At the r²SCAN+D3(BJ) level, B2S3 (space group #36) shows a volume of 14.1 Å³ per atom. Measurements on B2S3 (P21/c) find a volume of 20.04 Å³/atom (diffraction). At the r²SCAN+D4 level, 3C-SiC (space group F-43m) (+2.25% shear strain between [110] and [001]) shows a static permittivity of 9.8. As measured, unstrained SiC (zincblende, F-43m) has a static permittivity of 9.72 (low frequency). According to HSE06, ordered Ag2SnSe1.5S0.5Te (space group #1) has a calculated smallest direct gap of 0.920 eV. According to vdW-DF2, CdSnSe2 (space group #123) has a density of states within about 0.2 eV of the Fermi level of 0.195 states/eV per atom and a mean Fermi velocity of 6.265 10⁵ m/s. At the MACE-MPA-0 (machine-learned potential) level, CeTeH (space group #194) shows a lowest optical phonon at the zone centre (negative if imaginary) of 87.15 cm⁻¹. According to HSE06, Pd3In (space group Pm-3m) (+1.6% uniaxial strain along [110], other dimensions held) has a density of states within about 0.2 eV of the Fermi level of 0.480 states/eV per atom, a mean Fermi velocity of 5.276 10⁵ m/s, an energy relative to the unstrained cell of 2.690 meV/atom and a uniaxial stress, positive in tension of 3.243 GPa. At the DD-r²SCANH level, gamma-TaNO (-2.4% biaxial strain in the (100) plane) shows a calculated smallest direct gap of 3.821 eV. Experiment gives unstrained TaNO (C2/m) a smallest direct gap of 2.59 eV (powder, optical). At the PBEsol level, TiPtRhZn (space group I-4m2) (remark: doubtful) shows a Drude plasma energy (in the basal plane) of 2.872 eV. According to LDA, MgCN2 (space group #166) (remark: doubtful: it includes the strain energy of another functional's geometry) has an energy of formation of -0.81 eV per atom. Experiment gives it a formation enthalpy of -60.3 kcal/mol (298 K). At the PET-OMat-S (machine-learned potential) level, ilmenite-type LiNbO3 (space group R-3) (-0.5% biaxial strain in the (0001) plane) shows a volume of 11.5 Å³ per atom. As measured, unstrained LiNbO3 (R-3) has a volume of 11.26 Å³/atom (diffraction). At the PET-OMat-S (machine-learned potential) level, NaAg2ScCl6 (space group R3) shows a volume of 24.9 Å³ per atom. At the PET-MAD-S 1.6 (machine-learned potential) level, KNaLiAsS4 (space group #82) shows an energy of formation of -1.02 eV per atom. At the rVV10 level, AuF2 (space group #64) (+1% uniaxial strain along [001]) (remark: without LO-TO splitting) shows a top optical phonon of 453 cm⁻¹. According to r2SCAN, Ba2SrY (space group #65) has a density of 3.699 g/cm³, a mean distance to the nearest neighbour of 3.883 Å, a lattice constant a of 4.683 Å, a lattice constant b of 6.524 Å, a lattice constant c of 13.26 Å and a mean distance from the Y site to its 14 nearest neighbours of 4.187 Å. At the HSE06 level, LuSeF (space group #129) shows a calculated band gap of 1.96 eV. At the SevenNet-l3i5 (machine-learned potential) level, Ti2YS (space group #160) shows a lowest optical phonon at the zone centre (negative if imaginary) of 62.01 cm⁻¹. At the r²SCAN+SOC level, Cd4SnTe5 (space group #71) (remark: doubtful: it includes the strain energy of another functional's geometry) shows an energy of formation of -0.38 eV per atom. At the PBEsol+SOC level, Cs2KAuF6 (space group #225) (on the lattice of Cs2KCuF6) (remark: doubtful: a missing or small moment may come from starting with too little spin, or none) shows a density of states within about 0.2 eV of the Fermi level of 0.998 states/eV per atom. At the PBEsol level, Nb2CdCl6 (space group #12) shows a density of states within about 0.2 eV of the Fermi level of 0.325 states/eV per atom. At the HSE06 level, Ni3Zn (space group #221) shows a net moment of 0.38 μB per atom. According to r2SCAN, Hf3ZrCN3 (space group #156) has a density of states within about 0.2 eV of the Fermi level of 0.237 states/eV per atom. According to PBEsol, Cd3HgZn2Te6 (space group #8) (+2% biaxial strain in the (100) plane) has a lowest optical phonon at the zone centre (negative if imaginary) of 26.00 cm⁻¹. According to PBEsol, Ni5AlAs (space group #123) (remark: without LO-TO splitting) has a top optical phonon of 339 cm⁻¹. At the rev-vdW-DF2 level, AgTaCl6 (space group R-3) (at 1.5 GPa) shows a volume of 23.1 Å³ per atom. At the r2SCAN level, Sc2TiNbO7 (space group #8) shows a volume of 13.5 Å³ per atom. According to LDA+U, Sc3VO4Cl4 (space group #42) has a largest spin moment on one atom of 1.920 μB. At the HSE06 level, Pb2NbO4 (space group #139) shows a volume of 15.0 Å³ per atom. At the PET-MAD-S 1.6 (machine-learned potential) level, Sn7Se5Te2 (space group #166) shows a bulk modulus of 45 GPa. At the PBEsol level, BaSrMgIn (space group #216) shows a density of states within about 0.2 eV of the Fermi level of 0.859 states/eV per atom, a mean Fermi velocity of 3.648 10⁵ m/s, a shear modulus (Hill average) of 14.79 GPa, a Young's modulus (Hill average) of 36.86 GPa, an elastic constant C11 of 33.39 GPa and an elastic constant C12 of 19.58 GPa. At the r2SCAN level, In4Ga2As3Sb3 (space group #156) (+0.5% uniaxial strain along [1-100]) shows a lowest optical phonon at the zone centre (negative if imaginary) of 25.77 cm⁻¹. According to GFN1-xTB (tight binding), GeBi2Se4 (space group #166) has a volume of 23.9 Å³ per atom. According to PBEsol, theta-Al2O3 (-1% biaxial strain in the (001) plane) has a static permittivity of 8.8. When unstrained Al2O3 (phase not stated) is measured, the static permittivity is 10 (alumina).